Calculated properties

trigonal Nb5MoC3O3 [#156], constrained to the Nb5MoC3N3 lattice by LAK → electronic DOS in a window of about ±0.4 eV centered on the Fermi energy 0.412 states/eV per atom
cubic nickel cobalt sulphide (NiCo2S4) [#227], under uniaxial strain of +1.6% in the [110] direction by DFT-PBEsol → electronic DOS in a window of about ±0.4 eV centered on the Fermi energy 0.522 states/eV per atom, elastic strain energy 1.556 meV atom⁻¹, longitudinal stress in uniaxial tension (+) or compression (−) 2.430 GPa
tetragonal ZnCdGeO3 [#99] by rev-vdW-DF2 → electronic DOS in a window of about ±0.4 eV centered on the Fermi energy 0.189 states/eV per atom
trigonal VHfTaC3 [#164], P-3m1-ordered, unlike-pair fraction 33% by DFT-PBEsol → electronic DOS in a window of about ±0.4 eV centered on the Fermi energy 0.343 states/eV per atom
trigonal ZrMo2ReS8 [#156] by PBE+D3(BJ) (remark: doubtful) → electronic DOS in a window of about ±0.4 eV centered on the Fermi energy 0.289 states/eV per atom
rhombohedral TaNbCo4 [#166], biaxially strained by +4.5% in the (0001) plane, cell otherwise fixed by DFT-PBEsol → electronic DOS in a window of about ±0.4 eV centered on the Fermi energy 1.614 states/eV per atom, electron spin polarization in an energy window around E_F -12.80 %, maximum site-projected spin moment 0.681 μ_B, average in-plane normal stress (+ tensile, − compressive) 21.46 GPa
trigonal Ga2AlN2P [#156] by r2SCAN+D3(BJ) → electronic DOS in a window of about ±0.4 eV centered on the Fermi energy 0.050 states/eV per atom
Ca3AsTaO7 [I4mm] by BLYP (remark: doubtful) → electronic DOS in a window of about ±0.4 eV centered on the Fermi energy 0.052 states/eV per atom
Co3S4 [Fd-3m], +0.75% uniaxial strain along [001] by DFT-PBE → electronic DOS in a window of about ±0.4 eV centered on the Fermi energy 0.613 states/eV per atom
orthorhombic HfZr2NbO8 [#25] by DFT-PBE (remark: doubtful) → electronic DOS in a window of about ±0.4 eV centered on the Fermi energy 0.258 states/eV per atom
monoclinic Hf4AgZnAl6 [#12], +4.5% [010]/[100] shear strain by DFT-PBEsol → electronic DOS in a window of about ±0.4 eV centered on the Fermi energy 0.563 states/eV per atom, elastic strain energy 9.451 meV atom⁻¹, τ_shear 3.987 GPa
NbAl5 [P6322] by AM05 (remark: doubtful: the average over energy may be far from the value at the Fermi level itself, and can even change the other way) → electronic DOS in a window of about ±0.4 eV centered on the Fermi energy 0.500 states/eV per atom
tetragonal AuMnSb [#119] by SCAN → electronic DOS in a window of about ±0.4 eV centered on the Fermi energy 0.142 states/eV per atom, maximum site-projected spin moment 4.287 μ_B; vs measured: AuMnSb (F-43m): ordered moment = 4.2 μB (for Mn)
orthorhombic Ti3WSi8 [#38] by DFT-r2SCAN → electronic DOS in a window of about ±0.4 eV centered on the Fermi energy 0.376 states/eV per atom
hexagonal ZrTaAlC [#186] by DFT-PBE → electronic DOS in a window of about ±0.4 eV centered on the Fermi energy 0.334 states/eV per atom
tetragonal W5B2Si [#140] by DFT (LDA) → electronic DOS in a window of about ±0.4 eV centered on the Fermi energy 0.526 states/eV per atom
Ti6AlN7 [C2/m] by DFT-PBE → electronic DOS in a window of about ±0.4 eV centered on the Fermi energy 0.358 states/eV per atom, modulus of rigidity (Hill average) 184.1 GPa, Hill-averaged Young's modulus 450.4 GPa, polycrystalline Poisson's ratio ν (Hill average) 0.223, longitudinal wave speed c_L in a polycrystal 9.990 km s⁻¹, polycrystalline transverse sound velocity 5.965 km s⁻¹
trigonal GeGa3SbS7 [#156] by DFT (LDA) → electronic DOS in a window of about ±0.4 eV centered on the Fermi energy 0.123 states/eV per atom
orthorhombic NbZrGe2Si8 [#38] by PW91 → electronic DOS in a window of about ±0.4 eV centered on the Fermi energy 0.334 states/eV per atom
tetragonal MnFeNi6 [#123] by DFT-r2SCAN → electronic DOS in a window of about ±0.4 eV centered on the Fermi energy 0.546 states/eV per atom, electron spin polarization in an energy window around E_F -47.95 %, maximum site-projected spin moment 3.652 μ_B
Ga13Ge2 [R-3m] by AM05 (remark: doubtful) → electronic DOS in a window of about ±0.4 eV centered on the Fermi energy 0.252 states/eV per atom
trigonal HfMoSe4 [#164], biaxially strained by +0.75% in the (0001) plane by rev-vdW-DF2 → electronic DOS in a window of about ±0.4 eV centered on the Fermi energy 0.177 states/eV per atom
hexagonal WTi2ReS8 [#187], biaxially strained by -0.8% in the (0001) plane by DFT-PBE (remark: doubtful: the average over energy may be far from the value at the Fermi level itself, and can even change the other way) → electronic DOS in a window of about ±0.4 eV centered on the Fermi energy 0.380 states/eV per atom
monoclinic Pt6Si5 [#11], under uniaxial strain of -1% in the [010] direction by SCAN → electronic DOS in a window of about ±0.4 eV centered on the Fermi energy 0.149 states/eV per atom
NiMn2Se4 [Fd-3m] by DFT-PBE (remark: doubtful) → electronic DOS in a window of about ±0.4 eV centered on the Fermi energy 0.558 states/eV per atom, electron spin polarization in an energy window around E_F 21.95 %, maximum site-projected spin moment 3.192 μ_B
monoclinic HfTi6N7 [#12], -2.4% [001] uniaxial strain, lateral dimensions fixed by revPBE → electronic DOS in a window of about ±0.4 eV centered on the Fermi energy 0.392 states/eV per atom
orthorhombic Fe2Ge3Si [#42] by DFT-PBE → electronic DOS in a window of about ±0.4 eV centered on the Fermi energy 0.417 states/eV per atom, maximum site-projected spin moment 1.323 μ_B
monoclinic ReMoN2O2 [#7], external pressure of 4 GPa by DFT-PBE → electronic DOS in a window of about ±0.4 eV centered on the Fermi energy 0.312 states/eV per atom
monoclinic Si2CGe [#8] by DFT-r2SCAN → electronic DOS in a window of about ±0.4 eV centered on the Fermi energy 0.162 states/eV per atom
spinel LiTi2O4 [#227] by DFT-PBEsol → electronic DOS in a window of about ±0.4 eV centered on the Fermi energy 0.334 states/eV per atom
monoclinic ZrTaSi4 [#3] by DFT-r2SCAN → electronic DOS in a window of about ±0.4 eV centered on the Fermi energy 0.237 states/eV per atom
monoclinic Mo2TiN3 [#10], constrained to the Zr2TiN3 lattice by DFT-PBEsol → electronic DOS in a window of about ±0.4 eV centered on the Fermi energy 0.739 states/eV per atom